| Compound | Space group | Case | Method | Remark | Theoretical energy gap [eV] | measured |
|---|---|---|---|---|---|---|
| Co2 Fe5 Pd3 | P4/mmm | - | PW91 | - | 0.00 | - |
| ordered InP0.5As0.5 | P1 | - | PBE | - | 0.00 | - |
| ordered PbTe0.75S0.25 | Pm-3m | - | r2SCAN | - | 0.27 | - |
| indium phosphide | - | film with its surfaces parallel to the (110) planes, t ≈ 8 Å, outermost P atoms replaced with N | HSE06@PBE | - | 0.28 | - |
| FeB-type titanium monosilicide | Pnma | (0 0 1) slab, 19.9 Å thick film | LDA | - | 0.00 | bulk TiSi (Pnma): band gap 0 eV (metallic, no gap) |
| ordered InBr0.5I0.5 | C2/m | - | LAK | - | 1.31 | - |
| Ga2 Ge2 O7 | C2/c | (0 0 1) slab, 13.9 Å thick film | HSE06@PBE | - | 4.44 | - |
| Sr-122 | I4/mmm | (1 0 1) slab, 7.5 Å thick film | PBE | doubtful | 0.00 | - |
| Al2 B1 In1 P4 | P3m1 | - | PBE0@PBE | - | 1.61 | - |
| Co1 Sb2 Te4 | R-3m | free-standing 2D crystal, 2 layers thick | optB88-vdW | - | 0.00 | - |
| PbSnS2 | R-3m | (10-10) surface, 7.1 Å film | LAK | - | 1.11 | bulk PbSnS2 (Pnma): optical gap 1.05 eV |
| Li1 Sb1 Te2 | P-421m | (1 0 0) slab, 7.3 Å thick film | HSE06 | - | 1.29 | - |
| In1 Ni4 Sb1 | P-6m2 | (11-20) slab, 4.3 Å thick film | LDA | - | 0.00 | - |
| platinum ditelluride | P-3m1 | - | HSE06 | - | 0.00 | PtTe2 (layered 1T, P-3m1): band gap 0.5 eV (monolayer, scanning tunneling spectroscopy) |
| 3R-tungsten disulfide | R3m | free-standing 2D crystal, 2 layers thick | HSE06@PBE | - | 1.90 | WS2 (R3m): optical gap 1.95 eV (film, 1 layer, 295 K, micro-photoluminescence peak) |
| cubic cesium silver indium chloride | - | - | PBE | - | 0.91 | - |
| Cd1 Hg2 Se3 Te3 Zn3 | P31m | - | PBEsol | - | 0.00 | - |
| Ge1 Mo1 Si1 | Pnma | - | PBE | - | 0.00 | - |
| orthorhombic magnesium germanium nitride | - | - | HSE06 | - | 3.85 | MgGeN2 (Pna21): band gap 4.28 eV (film, optical transmittance) |
| Au3 Na2 | Immm | - | PBE+D3(BJ) | - | 0.00 | - |
| Fe3Ni2 | C2/m | (001) surface, 16.5 Å film | WC | - | 0.00 | - |
| ordered Zr0.5Ti0.5O2 | I-4m2 | (1 0 0) slab, 7.8 Å thick film | PBEsol | - | 3.02 | bulk Zr0.5Ti0.5O2 (alloy, Pbcn): band gap 3.65 eV (diffuse reflectance at room temperature) |
| Ge1 N4 Si2 | P21/m | (0 1 0) slab, 4.4 Å thick film | PBE+D3(BJ) | - | 0.73 | - |
| F12 K4 Mg1 Ni3 | Im-3m | - | r2SCAN0 | not the ground state | 7.32 | - |
| ordered Mg0.75Zn0.25O | R-3m | (11-20) slab, 4.5 Å thick film | HSE06+D3(BJ)-ATM | - | 2.02 | - |
| L12 PdAu3 | Pm-3m | (111) surface, 4.7 Å film | PBEsol | - | 0.00 | - |
| ScInN2 | - | (010) film, about 9 Å thick, with Y for the outermost Sc | LDA (VWN) | - | 1.41 | - |
| LiZnP | F-43m | (110) surface, 10.2 Å film | PBE0@PBE | - | 2.64 | bulk LiZnP (half-Heusler, F-43m): band gap 2.04 eV |
| gupeiite (triiron silicide) | - | - | WC | - | 0.00 | band gap 0 eV (metallic, no gap) |
| Ba1 Hf1 O6 Sr1 Zr1 | Pmmm | - | LAK | - | 4.05 | - |
| θ-alumina | C2/m | (1 0 0) slab, 11.6 Å thick film | r2SCAN | - | 5.28 | bulk Al2O3 (θ, C2/m): band gap 7.4 eV |
| Cu1 Pt1 Sn2 | P-3m1 | - | LDA | - | 0.00 | - |